DFT results

Q: What does CHGNet 0.3.0 (machine-learned potential) give for NaAgAl2S4 (space group I-4)?
A: The volume is 22.3 Å³ per atom.

Q: What does vdW-DF give for Pd₅SnSi (space group P4/mmm, no. 123)?
A: The formation energy is -0.49 eV per atom.

Q: What does r2SCAN+rVV10 give for MoV₂S₆ (space group R3̄, no. 148) (+2.4% [112̄0] uniaxial strain)?
A: The lowest optical phonon at the zone centre (negative if imaginary) is -80.14 cm⁻¹.

Q: What does DFT-PBEsol give for Ta₄Nb₃ (space group P6/mmm, no. 191)?
A: The formation energy is 0.15 eV per atom.

Q: What does PET-OMat-S (machine-learned potential) give for YPd₂Ge₂ (space group I4/mmm, no. 139) (+1% [100] uniaxial strain)?
A: The energy relative to the unstrained cell is 0.490 meV/atom and the uniaxial stress, positive in tension is 0.881 GPa.

Task: estimate the DFT-HSE06 result for Pb₂MgSnTe₄ (space group R3m, no. 160) (biaxial ε∥ = +1%, (112̄0) plane).
Answer: computed band gap 0.71 eV

Task: estimate the r2SCAN+SOC result for ordered ZnSe₀.₅Te₀.₅ (space group Pmmn, no. 59).
Answer: formation energy -0.36 eV per atom

Q: What does DFT-PBEsol give for BeZn2SeTe2 (space group P3m1)?
A: The formation energy is -0.46 eV per atom.

Q: What does DFT-r2SCAN give for HfPd₃Au₂ (space group Cmmm, no. 65)?
A: The density of states within about 0.2 eV of the Fermi level is 0.312 states/eV per atom.

Q: What does r2SCAN+rVV10 give for Ta₅Rh (space group C2/m, no. 12)?
A: The density of states within about 0.2 eV of the Fermi level is 0.548 states/eV per atom.

Task: estimate the DFT-PBEsol result for SrCaZnTeO₆ (space group Cm, no. 8) (remark: without LO-TO splitting).
Answer: highest zone-center phonon frequency 700 cm⁻¹

Q: What does GFN1-xTB (tight binding) give for ordered Ge₀.₃Si₀.₇ (space group I4̄m2, no. 119)?
A: The volume is 22.6 Å³ per atom.

Task: estimate the DFT-PBEsol result for MgAg₂SiSe₂S₂ (space group Pc, no. 7).
Answer: density 4.500 g/cm³, mean distance to the nearest neighbour 2.305 Å, lattice constant a 6.647 Å, lattice constant b 7.008 Å, lattice constant c 10.19 Å and β of the conventional cell 130.3 °

Task: estimate the AM05 result for CaMnS₂O₈ (space group C2/m, no. 12).
Answer: net magnetic moment 0.42 μB per atom

Q: What does HSEsol+SOC give for HfAuZn2 (space group Fm-3m)?
A: The computed band gap is 0.00 eV.

Task: estimate the AK13 result for Na2CdZrO4 (space group I-4).
Answer: mean electron effective mass 0.88 electron masses

Q: What does DFT-PBEsol give for VNb₃ (space group P4/mmm, no. 123)?
A: The density of states within about 0.2 eV of the Fermi level is 1.640 states/eV per atom, the mean Fermi velocity is 4.137 10⁵ m/s, the Drude plasma energy (mean over directions) is 8.113 eV, the Drude plasma energy (in the basal plane) is 8.058 eV, the Drude plasma energy (along c) is 8.222 eV and the resistivity times mean free path, ρλ (mean over directions) is 4.040 10⁻¹⁶ Ω m².

As measured, unstrained SrCrO4 (P21/c) has a band gap of 2.44 eV (powder, UV-visible diffuse reflectance).
Q: What does DFT (LDA) give for SrCrO₄ (strontium chromate) (space group I4₁/amd, no. 141) (fixed CaCrO₄ cell)?
A: The computed band gap is 2.32 eV.

Task: estimate the SevenNet-l3i5 (machine-learned potential) result for NaLaHf2O6 (space group R3).
Answer: lowest optical phonon at the zone centre (negative if imaginary) 71.20 cm⁻¹

Task: estimate the DFT-PBEsol result for hexagonal InFeO₃ (space group P6₃/mmc, no. 194) (at a pressure of 9 GPa) (remark: not the ground state).
Answer: net magnetic moment 0.54 μB per atom

Task: estimate the mBEEF result for CeCuOTe (space group P4/nmm, no. 129).
Answer: volume 19.9 Å³ per atom

Task: estimate the DFT-PBEsol result for CdGa₃ (space group P4/mmm, no. 123).
Answer: elastic Debye temperature 126.3 K

Task: estimate the GW (G0W0@HSE06) result for BaSrScNbO₆ (space group Cm, no. 8) (biaxial ε∥ = +1%, (001) plane).
Answer: computed smallest direct gap 4.863 eV

Q: What does r2SCAN+D3(BJ) give for ZrSSe (space group P2₁/m, no. 11) (biaxial ε∥ = -1.5%, (100) plane) (remark: without LO-TO splitting)?
A: The highest zone-center phonon frequency is 326 cm⁻¹.